DFT results

r2SCAN predicts that α-calcium metal (uniaxially strained by +3% along [111]) has a basal-plane ρλ of 12.26 10⁻¹⁶ Ω m², a ρ0 × λ (∥ c) of 14.09 10⁻¹⁶ Ω m², a strain-induced change in total energy of 4.040 meV/atom and a uniaxial stress (tension positive) of 1.096 GPa.
r2SCAN gives AuAgSn (space group #129) a V/N of 20.3 Å³/atom.
HSE06 predicts that ordered Cd0.75Zn0.25S0.25Te0.75 (space group #156) has a V/N of 31.2 Å³/atom.
LDA gives Ta3Sn (space group #223) (under biaxial strain of -3.6% in the (001) plane) a V/N of 17.0 Å³/atom. Experiment gives unstrained Ta3Sn (Pm-3n) a volume of 18.36 Å³/atom (diffraction).
HSE06 predicts that LiTaIrGa (space group #216) has a calculated electronic band gap of 1.47 eV.
PBEsol gives Zr4InGeN2 (space group P-6m2) an enthalpy of formation of -1.27 eV per atom.
r2SCAN predicts that TiIr (space group #65) (under biaxial strain of -1.5% in the (001) plane) has a calculated electronic band gap of 0.00 eV. In experiments on unstrained TiIr (phase not stated), the band gap is 0 eV (a metal, no gap).
TPSS predicts that Co4HfV3 (space group #229) (remark: doubtful: it includes the strain energy of another functional's geometry) has a ΔH_mix relative to CoV (Pm-3m) and CoHf (Pm-3m) of 61.31 meV/atom.
r2SCAN predicts that Cd7S5Te2 (space group #160) (remark: without LO-TO splitting) has an ω_max(Γ) of 290 1/cm.
M11-L predicts that Ti3N2 (space group #160) (keeping the Hf3N2 lattice) has an electronic DOS in a window of about ±0.2 eV centered on the Fermi energy of 0.733 states/eV per atom.
r2SCAN+rVV10 predicts that RhSn2 (space group #225) (keeping the PtSn2 lattice) has a calculated electronic band gap of 0.00 eV. Experimentally, unstrained RhSn2 (C16, I4/mcm) has a band gap of 0 eV (a metal, no gap).
r2SCAN+D3(BJ) gives FeNO2F6 (space group Cmmm) (at 6 GPa) (remark: without LO-TO splitting) an ω_max(Γ) of 2462 1/cm.